Computed values

Q: What does PBE give for the (110) facet of Mg-Ag-Al compound MgAg₂Al (Fm3̄m, #225) (slab thickness = 6.9 Å)?
A: The average nearest-neighbor distance is 2.798 angstrom, the vertical distance between the film's topmost and bottommost nuclei is 4.992 angstrom and the smallest interatomic separation is 2.775 angstrom.

Task: estimate the PBE result for Ga₂Al₂NAsP₂ (Cm, #8).
Answer: ρ_calc 3.873 g/cm^3, average nearest-neighbor distance 2.139 angstrom, a-axis length 10.43 angstrom, lattice constant b 7.523 angstrom, c-axis lattice parameter 7.524 angstrom and lattice angle β of the conventional cell 90.17 °

Q: What does PBEsol give for Bi substituting for Ge (6-fold site) in HfGe2 (Cmcm) (25% Bi)?
A: The a-axis length is 3.870 angstrom, the lattice constant b is 15.98 angstrom, the c-axis lattice parameter is 3.865 angstrom, the mean dopant–neighbour distance over the 6 closest atoms is 2.972 angstrom and the change in cell volume per atom is 14.00 %.

Task: estimate the r²SCAN result for sodium tin phosphide (NaSnP) (P6₃mc, #186).
Answer: calculated widest DOS gap near the Fermi level EF 0.884 eV and calculated gap between the highest occupied and lowest unoccupied levels 0.884 eV
Experimentally, it has a band gap of 0.95 eV (powder, diffuse reflectance).

Q: What does PET-OMat-S (machine-learned potential) give for BaZrTe6 (Amm2) (remark: doubtful: it includes the strain energy of another functional's geometry)?
A: The E_f is -0.67 eV per atom.

Task: estimate the PBEsol result for the C49-titanium disilicide(100) surface (slab thickness = 3.5 Å).
Answer: average DOS within approximately ±0.2 eV of the Fermi level 1.256 states/eV per atom

Q: What does LDA (VWN) give for a 2D form of silicon ditelluride (P3̄m1, #164) (number of layers: 5)?
A: The average DOS within approximately ±0.2 eV of the Fermi level is 0.488 states/eV per atom.

Task: estimate the LDA result for the ordered Hf₀.₅Zr₀.₅O₂(010) surface (Pc, #7) (slab thickness = 10.0 Å).
Answer: average nearest-neighbor distance 2.043 angstrom, vertical distance between the film's topmost and bottommost nuclei 9.180 angstrom and smallest interatomic separation 1.952 angstrom

Q: What does PBE give for the delta-hafnium(III) nitride(001) surface (slab thickness = 9.1 Å)?
A: The E_vac − EF is 2.28 eV.
As measured, HfN (Fm-3m) has a work function of 3.7 eV.

Task: estimate the PBE result for the (110) surface of SnSSe (Imma) (10.6 Å film) (remark: doubtful: it includes the strain energy of another functional's geometry).
Answer: surface energy 0.24 J/m^2

Task: estimate the PET-OMat-S (machine-learned potential) result for the (001) facet of titanium platinum silicide (TiPtSi) (Pnma, #62) (slab thickness = 14.8 Å).
Answer: surface energy 2.08 J/m^2

Q: What does PBEsol give for the Cd₂PI(112̄0) surface (P3m1, #156) (slab thickness = 10.9 Å)?
A: The surface energy is 0.26 J/m^2.

Task: estimate the LDA result for the tetragonal molybdenum monoboride(110) surface (slab thickness = 6.5 Å).
Answer: average DOS within approximately ±0.4 eV of the Fermi level 0.500 states/eV per atom

Task: estimate the r²SCAN result for the (112̄0) facet of strontium aluminum tin hydride (SrAlSnH) (P3m1, #156) (slab thickness = 4.5 Å).
Answer: electron affinity 3.33 eV

Task: estimate the PBEsol result for Se substituting for N in Zr2N (P42/mnm) (1 in 8).
Answer: average DOS within approximately ±0.4 eV of the Fermi level 0.493 states/eV per atom

Task: estimate the PBEsol+D3(BJ) result for the 2H-indium monoarsenide(112̄0) surface (slab thickness = 4.3 Å).
Answer: electron affinity 3.58 eV
Experimentally, InAs (F-43m) has an electron affinity of 4.9 eV.

Q: What does WC give for the (101̄0) facet of Cu-Zn compound CuZn (R3̄m, #166) (slab thickness = 5.3 Å) (remark: doubtful: it includes the strain energy of another functional's geometry)?
A: The surface energy is 1.81 J/m^2.

Q: What does PBE give for the PdCoOSe(112̄0) surface (R3m, #160) (slab thickness = 7.9 Å)?
A: The E_vac − EF is 4.96 eV.

Q: What does r²SCAN give for the (110) facet of Ru-Co-Pt-Al compound Ru₂CoPtAl₄ (P4/mmm, #123) (slab thickness = 8.4 Å)?
A: The E_vac − EF is 4.87 eV.

Q: What does rVV10 give for a 2D form of 3R-molybdenum(IV) telluride (number of layers: 2) (remark: doubtful)?
A: The electron affinity is 4.07 eV.
Measurements on MoTe2 (P63/mmc) find an electron affinity of 4.14 eV (film, 5.6 nm, UPS valence edge combined with the Tauc gap).

Q: What does PBEsol give for TaNbAs2Sb2 (Cm)?
A: The volume is 19.9 Å3/atom.

Q: What does PBE give for Sn₄Ge₃C (P4̄3m, #215)?
A: The volume is 26.0 Å3/atom.

Task: estimate the PBEsol result for ordered K₂Na₂OI₀.₅Cl₁.₅ (Amm2, #38) (remark: doubtful: it relaxed to a cell whose proportions differ from the given one's by over 8%).
Answer: volume 27.2 Å3/atom

Task: estimate the LDA result for a 2D form of InTaS₂Se₂ (Pm, #6) (1-layer) (remark: doubtful).
Answer: IP 5.81 eV